First-principles data

* SiBPO₆ (space group Fdd2): GGA-PBE total magnetic moment per atom 0.0 Bohr magnetons per atom
* Li2CaSn (space group Fm-3m): HSE total magnetic moment per atom 0.0 Bohr magnetons per atom
* TmB2C2 (space group P4/mbm): GGA-PBE K0 185 GPa
* fluorite-type ScH₂ (space group Fm3̄m): GGA-PBE modulus of rigidity (G) 66 GPa, tensile modulus 161 GPa
* strontium magnesium phosphide SrMg₂P₂ (space group I4/mmm): HSE heat of formation -1.0 eV atom⁻¹
* Pd9In (space group Cmmm): GGA-PBE mass density 11.31 g/cc, formation energy ΔEcp relative to the most competing phases 9 meV/atom, E_coh 3.75 eV atom⁻¹, DOS at EF 1.61 per eV per atom
* sodium gold telluride NaAu₃Te₂ (space group P3̄m1): HSE theoretical Eg 1.3 eV
* GeSO₄ (space group Pnma): r2SCANh volume per atom 14 Å3/atom
* Zn3MoN4 (space group Pmn21): HSE theoretical Eg 3.4 eV
* cobalt beryllium arsenide Co₄Be₃As (space group Im3̄m): GGA-PBEsol volume per atom 9 Å3/atom
* BeCo(SeO₃)₂ (space group C2): r2SCAN+U heat of formation -1.3 eV atom⁻¹
* PdTlPb6 (space group Cm): r²SCAN heat of formation -0.1 eV atom⁻¹
* rubidium copper manganese iodide RbCuMnI₄ (space group I4̄): r2SCAN+U volume per atom 43 Å3/atom
* CsLu3O5 (space group Pmmm): r²SCAN mass density 8.11 g/cc, formation energy ΔEcp relative to the most competing phases 69 meV/atom, E_coh 6.45 eV atom⁻¹
* sodium gadolinium chloride Na₃GdCl₆ (space group P2₁/c): r2SCAN+rVV10 heat of formation -2.3 eV atom⁻¹
* Ta-Pd-In compound TaPdIn (space group F4̄3m): r²SCAN total magnetic moment per atom 0.0 Bohr magnetons per atom
* MnAs2Se2S2 (space group C2/c): r2SCAN+rVV10 heat of formation -0.4 eV atom⁻¹
* europium beryllium zinc silicide Eu₂BeZnSi₂ (space group P6̄m2): r²SCAN K0 63 GPa
* Ta-Co-Ir compound TaCoIr (space group P6₃/mmc): r²SCAN maximum magnetic moment on an individual atom 0.98 μB, magnetic polarization J 0.00 T, abs((N_↑ − N_↓)/(N_↑ + N_↓)) at EF 0.0 %, energy gain of the FM state over the most stable alternative spin configuration -4.4 meV per magnetic atom
* zinc cobalt oxide ZnCo₂O₃ (space group Cc): PBE+U theoretical Eg 1.0 eV
* Lu-In compound LuIn₄ (space group Cmmm): r²SCAN heat of formation -0.3 eV atom⁻¹
* vanadium tungsten oxide V₂WO₆ (space group P4₂/mnm): r2SCAN+rVV10 heat of formation -2.6 eV atom⁻¹
* 3R-AgNiO₂: r²SCAN volume per atom 11 Å3/atom; vs experiment: volume = 11.45 Å³/atom (diffraction)
* CsTi₂Po₂O (space group P4/mmm), double counting: fixed, kelvin: 600: PBEsol+DMFT at 600 K with a fixed double counting, paramagnetic band gap of the paramagnetic state from DMFT 0.0 eV, m*/m_band (DMFT) 1.5, Sommerfeld coefficient γ per formula unit from DMFT 11.3 mJ/(mol K²), largest long-time local moment (z component, paramagnetic DMFT) 0.4 μB, maximum DMFT instantaneous local moment √⟨m_z²⟩ 1.59 μB